DFT results

Task: estimate the r2SCAN+rVV10 result for MnNS (space group No. 12).
Answer: E_f -0.68 eV/atom

Task: estimate the DFT-r2SCAN result for Sc2Ir2B (space group No. 38).
Answer: E_f -0.88 eV/atom

Task: estimate the DFT-r2SCAN result for FrWCl7 (space group No. 2) (spin-unpolarized).
Answer: E_f -1.29 eV/atom

Q: What does DFT-r2SCAN give for Bi3OsO7 (space group No. 4)?
A: The E_f is -1.25 eV/atom.

Task: estimate the DFT-PBEsol result for CaLaNiN2 (space group No. 107).
Answer: E_f -0.94 eV/atom

Task: estimate the DFT-r2SCAN result for Ca5CAs2 (space group No. 63).
Answer: E_f -0.80 eV/atom

Q: What does r2SCAN+rVV10 give for P-gold(I) bromide (spin-unpolarized)?
A: The E_f is -0.11 eV/atom.
Experimentally, AuBr (P42/ncm) has a formation enthalpy of -14 kJ/mol (powder, 298.15 K, evaluated thermochemical table).

Q: What does DFT-r2SCAN give for CrRu2Rh2 (space group I4/mmm)?
A: The E_f is -0.03 eV/atom.

Q: What does r2SCAN+rVV10 give for CuMoS2 (space group No. 7)?
A: The E_f is -0.56 eV/atom.

Task: estimate the r2SCAN+rVV10 result for Mg2CrBi (space group P4/nmm).
Answer: E_f 0.12 eV/atom

Task: estimate the r2SCAN+rVV10 result for HgBeTe2 (space group P42/m).
Answer: E_f -0.19 eV/atom

Q: What does DFT-r2SCAN give for ScNbO3 (space group No. 1)?
A: The E_f is -3.25 eV/atom.